Simulation summary

| crystal | space group | functional | remark | result | measured |
|---|---|---|---|---|---|
| strontium calcium indium nitride Sr<sub>2</sub>Ca<sub>2</sub>In<sub>2</sub>N | I4<sub>1</sub>/amd | r2SCAN | metallic, and in good metals electrons carry most of the heat | electronic thermal conductivity by Wiedemann Franz at 300 K 13 W/(m K); bulk over shear modulus 1.31; longitudinal sound speed 4.44 km/s; transverse sound speed 2.73 km/s; mean sound speed 3.01 km/s; Debye temperature 297 K; minimum lattice thermal conductivity 0.60 W/(m K) | - |
| CaCu<sub>4</sub>Au intermetallic | F-43m | r2SCAN | metallic, and in good metals electrons carry most of the heat | electronic thermal conductivity by Wiedemann Franz at 300 K 59 W/(m K); bulk over shear modulus 3.10; longitudinal sound speed 4.12 km/s; transverse sound speed 1.96 km/s; mean sound speed 2.20 km/s; Debye temperature 267 K; minimum lattice thermal conductivity 0.74 W/(m K) | - |
| La<sub>2</sub>Pd<sub>2</sub>GeAs | P-6m2 | r2SCAN | metallic, and in good metals electrons carry most of the heat | electronic thermal conductivity by Wiedemann Franz at 300 K 11 W/(m K); bulk over shear modulus 2.85; longitudinal sound speed 4.24 km/s; transverse sound speed 2.07 km/s; mean sound speed 2.33 km/s; Debye temperature 244 K; minimum lattice thermal conductivity 0.58 W/(m K) | - |
| Ni<sub>2</sub>RuAl<sub>3</sub> intermetallic | P4/mmm | r2SCAN | metallic, and in good metals electrons carry most of the heat | electronic thermal conductivity by Wiedemann Franz at 300 K 81 W/(m K); bulk over shear modulus 1.74; longitudinal sound speed 7.02 km/s; transverse sound speed 4.00 km/s; mean sound speed 4.45 km/s; Debye temperature 573 K; minimum lattice thermal conductivity 1.6 W/(m K) | - |
| TiTa<sub>2</sub>Pt intermetallic | Ama2 | r2SCAN | metallic, and in good metals electrons carry most of the heat | electronic thermal conductivity by Wiedemann Franz at 300 K 25 W/(m K); bulk over shear modulus 1.89; longitudinal sound speed 5.01 km/s; transverse sound speed 2.79 km/s; mean sound speed 3.11 km/s; Debye temperature 362 K; minimum lattice thermal conductivity 0.90 W/(m K) | - |
| La4Sb3 | I-43d | r2SCAN+rVV10 | metallic, and in good metals electrons carry most of the heat | electronic thermal conductivity by Wiedemann Franz at 300 K (r2SCAN) 3.9 W/(m K); bulk over shear modulus 2.00; longitudinal sound speed 3.85 km/s; transverse sound speed 2.11 km/s; mean sound speed 2.35 km/s; Debye temperature 220 K; minimum lattice thermal conductivity 0.44 W/(m K) | - |
| Rh<sub>3</sub>Ir intermetallic | I4/mmm | r2SCAN | metallic, and in good metals electrons carry most of the heat | electronic thermal conductivity by Wiedemann Franz at 300 K 120 W/(m K); bulk over shear modulus 1.68; longitudinal sound speed 6.06 km/s; transverse sound speed 3.49 km/s; mean sound speed 3.87 km/s; Debye temperature 481 K; minimum lattice thermal conductivity 1.3 W/(m K) | - |
| TaSiP | P4/nmm | r2SCAN | metallic, and in good metals electrons carry most of the heat | electronic thermal conductivity by Wiedemann Franz at 300 K 17 W/(m K); bulk over shear modulus 1.58; longitudinal sound speed 6.23 km/s; transverse sound speed 3.65 km/s; mean sound speed 4.05 km/s; Debye temperature 488 K; minimum lattice thermal conductivity 1.2 W/(m K) | - |
| spinel CuCr<sub>2</sub>Te<sub>4</sub> | - | r2SCAN+rVV10 | metallic, and in good metals electrons carry most of the heat | electronic thermal conductivity by Wiedemann Franz at 300 K (PBEsol) 12 W/(m K); bulk over shear modulus 2.87; longitudinal sound speed 3.83 km/s; transverse sound speed 1.87 km/s; mean sound speed 2.10 km/s; Debye temperature 214 K; minimum lattice thermal conductivity 0.50 W/(m K) | - |
| Ti2AlN | R-3m | r2SCAN | metallic, and in good metals electrons carry most of the heat | electronic thermal conductivity by Wiedemann Franz at 300 K 33 W/(m K); bulk over shear modulus 1.49; longitudinal sound speed 8.46 km/s; transverse sound speed 5.03 km/s; mean sound speed 5.57 km/s; Debye temperature 702 K; minimum lattice thermal conductivity 1.8 W/(m K) | Ti2AlN (211 MAX phase, P63/mmc): longitudinal speed of sound 8700 m/s, transverse speed of sound 5328 m/s, or 5.328 km/s, Debye temperature 740 K (from elastic constants) |
| calcium platinum boride CaPt<sub>3</sub>B | P-6m2 | r2SCAN | metallic, and in good metals electrons carry most of the heat | electronic thermal conductivity by Wiedemann Franz at 300 K (PBEsol) 92 W/(m K); bulk over shear modulus 2.75; longitudinal sound speed 4.43 km/s; transverse sound speed 2.19 km/s; mean sound speed 2.46 km/s; Debye temperature 294 K; minimum lattice thermal conductivity 0.79 W/(m K) | - |
| LiPdAl<sub>2</sub> intermetallic | Fm-3m | r2SCAN | metallic, and in good metals electrons carry most of the heat | electronic thermal conductivity by Wiedemann Franz at 300 K 130 W/(m K); bulk over shear modulus 1.86; longitudinal sound speed 6.30 km/s; transverse sound speed 3.53 km/s; mean sound speed 3.92 km/s; Debye temperature 486 K; minimum lattice thermal conductivity 1.3 W/(m K) | - |
| Y<sub>3</sub>Ag<sub>2</sub>Au intermetallic | P-3m1 | r2SCAN | metallic, and in good metals electrons carry most of the heat | electronic thermal conductivity by Wiedemann Franz at 300 K 28 W/(m K); bulk over shear modulus 2.60; longitudinal sound speed 3.89 km/s; transverse sound speed 1.96 km/s; mean sound speed 2.20 km/s; Debye temperature 229 K; minimum lattice thermal conductivity 0.53 W/(m K) | - |
| pyrite-type copper disulphide | - | r2SCAN | metallic, and in good metals electrons carry most of the heat | electronic thermal conductivity by Wiedemann Franz at 300 K 22 W/(m K); bulk over shear modulus 2.35; longitudinal sound speed 5.57 km/s; transverse sound speed 2.90 km/s; mean sound speed 3.25 km/s; Debye temperature 383 K; minimum lattice thermal conductivity 0.99 W/(m K) | Debye temperature 388 K (calorimetric, low-temperature specific heat) |
| Mg<sub>5</sub>Hg<sub>3</sub> intermetallic | P6<sub>3</sub>/mcm | r2SCAN | metallic, and in good metals electrons carry most of the heat | electronic thermal conductivity by Wiedemann Franz at 300 K 53 W/(m K); bulk over shear modulus 1.77; longitudinal sound speed 3.45 km/s; transverse sound speed 1.96 km/s; mean sound speed 2.17 km/s; Debye temperature 233 K; minimum lattice thermal conductivity 0.53 W/(m K) | - |
| copper arsenide Cu<sub>2</sub>As | P4/nmm | r2SCAN | metallic, and in good metals electrons carry most of the heat | electronic thermal conductivity by Wiedemann Franz at 300 K 54 W/(m K); bulk over shear modulus 3.77; longitudinal sound speed 4.51 km/s; transverse sound speed 2.00 km/s; mean sound speed 2.25 km/s; Debye temperature 278 K; minimum lattice thermal conductivity 0.81 W/(m K) | - |
| ScPdSi | P-62m | r2SCAN | metallic, and in good metals electrons carry most of the heat | electronic thermal conductivity by Wiedemann Franz at 300 K 20 W/(m K); bulk over shear modulus 1.96; longitudinal sound speed 6.24 km/s; transverse sound speed 3.44 km/s; mean sound speed 3.83 km/s; Debye temperature 450 K; minimum lattice thermal conductivity 1.1 W/(m K) | ScPdSi (orthorhombic TiNiSi type, Pnma): Debye temperature 354 K (calorimetric, heat capacity) |
| nickel palladium platinum germanide Ni<sub>2</sub>PdPtGe<sub>2</sub> | P4mm | r2SCAN | metallic, and in good metals electrons carry most of the heat | electronic thermal conductivity by Wiedemann Franz at 300 K 51 W/(m K); bulk over shear modulus 3.61; longitudinal sound speed 4.76 km/s; transverse sound speed 2.14 km/s; mean sound speed 2.41 km/s; Debye temperature 302 K; minimum lattice thermal conductivity 0.89 W/(m K) | - |
| Ti<sub>4</sub>SnC<sub>2</sub>Se | P-6m2 | r2SCAN | metallic, and in good metals electrons carry most of the heat | electronic thermal conductivity by Wiedemann Franz at 300 K 26 W/(m K); bulk over shear modulus 1.43; longitudinal sound speed 7.02 km/s; transverse sound speed 4.22 km/s; mean sound speed 4.67 km/s; Debye temperature 575 K; minimum lattice thermal conductivity 1.5 W/(m K) | - |
| zirconium copper telluride Zr<sub>6</sub>CuTe<sub>2</sub> | P-62m | r2SCAN | metallic, and in good metals electrons carry most of the heat | electronic thermal conductivity by Wiedemann Franz at 300 K 13 W/(m K); bulk over shear modulus 1.94; longitudinal sound speed 5.18 km/s; transverse sound speed 2.87 km/s; mean sound speed 3.19 km/s; Debye temperature 342 K; minimum lattice thermal conductivity 0.79 W/(m K) | - |
| Heusler MgNi<sub>2</sub>In | - | r2SCAN | metallic, and in good metals electrons carry most of the heat | electronic thermal conductivity by Wiedemann Franz at 300 K 120 W/(m K); bulk over shear modulus 2.79; longitudinal sound speed 4.92 km/s; transverse sound speed 2.42 km/s; mean sound speed 2.72 km/s; Debye temperature 333 K; minimum lattice thermal conductivity 0.92 W/(m K) | - |
| strontium platinum silicide SrPt<sub>2</sub>Si | P6<sub>2</sub>22 | r2SCAN | metallic, and in good metals electrons carry most of the heat | electronic thermal conductivity by Wiedemann Franz at 300 K 12 W/(m K); bulk over shear modulus 3.07; longitudinal sound speed 4.07 km/s; transverse sound speed 1.94 km/s; mean sound speed 2.18 km/s; Debye temperature 238 K; minimum lattice thermal conductivity 0.60 W/(m K) | - |
| Nb4GaC3 | P63/mmc | r2SCAN | metallic, and in good metals electrons carry most of the heat | electronic thermal conductivity by Wiedemann Franz at 300 K 21 W/(m K); bulk over shear modulus 1.54; longitudinal sound speed 7.49 km/s; transverse sound speed 4.42 km/s; mean sound speed 4.89 km/s; Debye temperature 622 K; minimum lattice thermal conductivity 1.7 W/(m K) | - |
| zirconium platinum antimonide ZrPt<sub>5</sub>Sb | P4/mmm | r2SCAN | metallic, and in good metals electrons carry most of the heat | electronic thermal conductivity by Wiedemann Franz at 300 K 17 W/(m K); bulk over shear modulus 3.59; longitudinal sound speed 4.07 km/s; transverse sound speed 1.83 km/s; mean sound speed 2.07 km/s; Debye temperature 236 K; minimum lattice thermal conductivity 0.63 W/(m K) | - |
| Cu<sub>5</sub>Al intermetallic | P-62m | r2SCAN | metallic, and in good metals electrons carry most of the heat | electronic thermal conductivity by Wiedemann Franz at 300 K 210 W/(m K); bulk over shear modulus 2.76; longitudinal sound speed 5.35 km/s; transverse sound speed 2.64 km/s; mean sound speed 2.97 km/s; Debye temperature 387 K; minimum lattice thermal conductivity 1.1 W/(m K) | - |
| SrAgZn intermetallic | Imm2 | r2SCAN | metallic, and in good metals electrons carry most of the heat | electronic thermal conductivity by Wiedemann Franz at 300 K 29 W/(m K); bulk over shear modulus 2.38; longitudinal sound speed 3.27 km/s; transverse sound speed 1.69 km/s; mean sound speed 1.90 km/s; Debye temperature 194 K; minimum lattice thermal conductivity 0.44 W/(m K) | - |
| CaAuSn intermetallic | Imm2 | r2SCAN | metallic, and in good metals electrons carry most of the heat | electronic thermal conductivity by Wiedemann Franz at 300 K 21 W/(m K); bulk over shear modulus 1.85; longitudinal sound speed 3.63 km/s; transverse sound speed 2.03 km/s; mean sound speed 2.26 km/s; Debye temperature 233 K; minimum lattice thermal conductivity 0.51 W/(m K) | - |
| scandium titanium nitride Sc<sub>3</sub>TiN<sub>4</sub> | Cmmm | r2SCAN | metallic, and in good metals electrons carry most of the heat | electronic thermal conductivity by Wiedemann Franz at 300 K 49 W/(m K); bulk over shear modulus 1.27; longitudinal sound speed 10.2 km/s; transverse sound speed 6.32 km/s; mean sound speed 6.97 km/s; Debye temperature 939 K; minimum lattice thermal conductivity 2.6 W/(m K) | - |
| Ti4AuC2S | P-6m2 | r2SCAN | metallic, and in good metals electrons carry most of the heat | electronic thermal conductivity by Wiedemann Franz at 300 K 10 W/(m K); bulk over shear modulus 2.07; longitudinal sound speed 6.44 km/s; transverse sound speed 3.49 km/s; mean sound speed 3.90 km/s; Debye temperature 491 K; minimum lattice thermal conductivity 1.3 W/(m K) | - |
| TiZnIn2 | P4/mmm | r2SCAN | metallic, and in good metals electrons carry most of the heat | electronic thermal conductivity by Wiedemann Franz at 300 K 71 W/(m K); bulk over shear modulus 1.73; longitudinal sound speed 4.66 km/s; transverse sound speed 2.66 km/s; mean sound speed 2.96 km/s; Debye temperature 333 K; minimum lattice thermal conductivity 0.79 W/(m K) | - |
| scandium niobium silicide Sc<sub>2</sub>NbSi<sub>2</sub> | P4/mbm | r2SCAN | metallic, and in good metals electrons carry most of the heat | electronic thermal conductivity by Wiedemann Franz at 300 K 17 W/(m K); bulk over shear modulus 1.34; longitudinal sound speed 7.28 km/s; transverse sound speed 4.45 km/s; mean sound speed 4.92 km/s; Debye temperature 557 K; minimum lattice thermal conductivity 1.3 W/(m K) | - |
| scandium selenide Sc<sub>3</sub>Se<sub>4</sub> | C2/m | r2SCAN | metallic, and in good metals electrons carry most of the heat | electronic thermal conductivity by Wiedemann Franz at 300 K 20 W/(m K); bulk over shear modulus 1.40; longitudinal sound speed 4.95 km/s; transverse sound speed 2.99 km/s; mean sound speed 3.31 km/s; Debye temperature 347 K; minimum lattice thermal conductivity 0.75 W/(m K) | - |